Calculations on anatase-type SnO₂ with MACE-MPA-0 (machine-learned potential) yield a volume of 14.1 Å³/atom. Measurements on SnO2 (P42/mnm) find a volume of 11.92 Å³/atom (diffraction).
With PBEsol, we obtain for SiSn (R3m) (-1% biaxial strain in the (0001) plane) a volume of 26.5 Å³/atom.